DFT results

r2SCAN+D4 run on AuCu3-type LuPd3 finished: V/N = 16.5 Å^3/atom; vs measured: volume = 16.43 Å³/atom (diffraction)
HSEsol run on aluminum chloride oxide (Pmmn, orthorhombic) finished: V/N = 15.6 Å^3/atom; vs measured: volume = 16.71 Å³/atom (diffraction)
r2SCAN+D4 run on In2BP3O12 (P63/m) finished: V/N = 12.5 Å^3/atom; vs measured: volume = 12.42 Å³/atom (293 K, diffraction)
optB86b-vdW run on CrB-type NbB (Cmcm) finished: V/N = 11.4 Å^3/atom; vs measured: volume = 11.39 Å³/atom (diffraction)